monoclinic Bi23MoAs8Te24 (Cm) | r²SCAN+rVV10 | volume per atom 33.2 Å³ per atom
monoclinic K15MgIn15SnO32 (Cm) | r2SCAN | K_0 94 GPa
orthorhombic Pt5Ga3 (Cmmm) | r2SCAN | magnetic moment 0.00 μ_B/atom
cubic ordered MgSe0.75S0.25 (P-43m) | r²SCAN+rVV10 | magnetic moment 0.00 μ_B/atom
triclinic AgMn12Se12At (P1) | HSE06 | volume per atom 26.6 Å³ per atom
trigonal HfZn4P4 (P-3m1), (0001) surface | r²SCAN+rVV10 | surface energy σ 0.41 J/m²
delafossite CuAlO2 (R-3m) | r2SCAN | optical dielectric constant calculated with r2SCAN 5.23; vs measured: electronic permittivity 3.6 (single crystal, along c, refractive index from interference fringes)
triclinic ordered Rb0.5Li0.5CaI3 (P-1) | HSE06 | computed bandgap energy 5.09 eV